CoPtF6 (R-3): calculated and measured properties

Lattice constant c: lab: 13.82 Å (LiSbF6 type, powder); 13.81 Å | calculated: DFT-HSE06 13.63 Å; DFT-PBEsol 13.61 Å; DFT-r2SCAN 13.66 Å
Density: lab: 6.09 g/cm³ (LiSbF6 type, powder) | calculated: DFT-HSE06 5.86 g/cm³; DFT-PBE 5.79 g/cm³; r²SCAN+U 6.19 g/cm³; DFT-PBEsol 6.241 g/cm³; DFT-r2SCAN 6.23 g/cm³
Volume: lab: 12.46 Å³/atom (diffraction) | calculated: r²SCAN+U 12.33 Å³/atom; MACE-MPA-0 (machine-learned potential) 13.74 Å³/atom; DFT-PBE 13.2 Å³/atom; DFT-r2SCAN 12.26 Å³/atom; DFT-PBEsol 12.35 Å³/atom; vdW-DF-C09 11.63 Å³/atom; SevenNet-l3i5 (machine-learned potential) 13.26 Å³/atom; DFT-HSE06 13.02 Å³/atom; PBEsol+U 12.3 Å³/atom
Lattice constant a: lab: 5 Å (LiSbF6 type, powder) | calculated: DFT-HSE06 5.145 Å; DFT-PBEsol 4.993 Å; DFT-r2SCAN 4.987 Å